Within DFT-PBEsol, CdMnS2 [Cm] is found to have a maximum spin magnetic moment on a single atom of 3.902 μ_B.
As measured, SrCoO3 (Pm-3m) has an ordered moment of 2.5 μB (cubic perovskite, single crystal, for Co, high-pressure synthesis). cubic SrCoO3 was studied in hybrid DFT (HSE06), where its maximum spin magnetic moment on a single atom equals 3.033 μ_B.
tetragonal CsK2Ni2F7 (cesium potassium nickel fluoride) [I4/mmm] was studied in PBE+U, where its maximum spin magnetic moment on a single atom equals 1.830 μ_B.
monoclinic CrMn2As3 (chromium manganese arsenide) [Pm] was studied in DFT-PBE, where its maximum spin magnetic moment on a single atom equals 2.240 μ_B.
In experiments on KMnF3 (Pnma), the ordered moment is 4.8 μB (for Mn, 10 K, neutron powder diffraction). tetragonal KMnF3 (potassium manganese fluoride) [P4/mmm] was studied in DFT (LDA), where its maximum spin magnetic moment on a single atom equals 4.511 μ_B.
tetragonal Sr2FeOsO6 (strontium iron osmium oxide) [I4/mmm] was studied in DFT (r2SCAN), where its maximum spin magnetic moment on a single atom equals 4.060 μ_B.
Within DFT (r2SCAN), tetragonal Fe6CdO8 (iron cadmium oxide) [I4/m] is found to have a maximum spin magnetic moment on a single atom of 3.820 μ_B.
Within DFT-PBE, tetragonal Mg14CuMnO16 (magnesium copper manganese oxide) [P4/mmm] is found to have a maximum spin magnetic moment on a single atom of 4.447 μ_B.